Within rigid-ion Morse (force field), Zn2SnGeO6 (space group R3) (+2% uniaxial strain along [0001], other dimensions held) is found to have an E_strained − E_unstrained of 3.222 meV/atom and a uniaxial stress σ (positive in tension) of 4.818 GPa.

Within DFT-r2SCAN, ordered Sn0.5Ge0.5N (space group Ima2) (under biaxial strain of -1.5% in the (001) plane) is found to have a cell length a of 5.578 Å, a b of 7.620 Å, a cell length c of 5.125 Å, a theoretical density of 6.688 g/cm³, an average nearest-neighbour interatomic distance of 1.949 Å and a shortest bond length from Ge to its first coordination sphere of 1.830 Å.

Within PET-OMat-S (machine-learned potential), Ni2CoPd (space group P4/mmm) is found to have a K_0 of 189 GPa.

TiNb2N3 (space group P2/m) was studied in PET-OMat-S (machine-learned potential) (remark: without LO-TO splitting), where its highest phonon wavenumber at q = 0 (without LO–TO splitting) equals 547 1/cm.

high quartz (SiO2) was studied in DFT-PBEsol, where its ΔE relative to C2221 equals 6.84 meV/atom.

MoWS3Te (space group P3m1) (under biaxial strain of -3% in the (0001) plane) was studied in PBE+D3(BJ), where its strain along the (0001) plane normal equals 1.100 %.

TaZr (space group P-3m1) was studied in PET-OMat-S (machine-learned potential), where its volume per atom equals 21 Å³ per atom.

A sheet of Sc2BiSbSe4Te2 was studied in WC (remark: doubtful), where its conduction-band effective mass equals 0.17 m0.

BiGaO3 (space group P63/mmc) was studied in SevenNet-0 (machine-learned potential), where its formation energy equals -1.5 eV atom⁻¹.

Zr2TiO6 (space group I4/mmm) was studied in SevenNet-l3i5 (machine-learned potential), where its formation energy equals -3.1 eV atom⁻¹.

Within PET-OMAD-S+D3(BJ) (machine-learned potential), PtSnHf2S8 (space group P2/m) is found to have a modulus of rigidity (Hill average) of 32.02 GPa, a Hill Young's modulus E_H of 78.82 GPa and an isotropic Poisson ratio (VRH) of 0.231.

Within DFT-PBEsol, In2Al3N3Sb2 (space group Cm) is found to have a formation energy of -0.2 eV atom⁻¹.

Within DFT-PBEsol, ZnCdMgO3 (space group P3m1) (under biaxial strain of +1% in the (11-20) plane) is found to have a cell length a of 3.116 Å, a cell length c of 7.781 Å, a theoretical density of 6.409 g/cm³, an average nearest-neighbour interatomic distance of 2.167 Å, a shortest bond length from O to its first coordination sphere of 2.123 Å and a maximum first-shell O–neighbour separation r_max of 2.346 Å.

Au2Sr (space group P6/mmm) was studied in DFT-PBE, where its volume per atom equals 26 Å³ per atom. In the lab, Au2Sr (Imma) shows a volume of 24.15 Å³/atom (diffraction).

NaLiB2O4 (space group I-4) (at 6 GPa) was studied in PET-MAD-S 1.6 (machine-learned potential), where its volume per atom equals 8 Å³ per atom.

Within DFT-PBEsol, hexagonal CrSi2 is found to have a formation energy of -0.5 eV atom⁻¹. As measured, it has a formation enthalpy of -23.1 kcal/mol (298 K).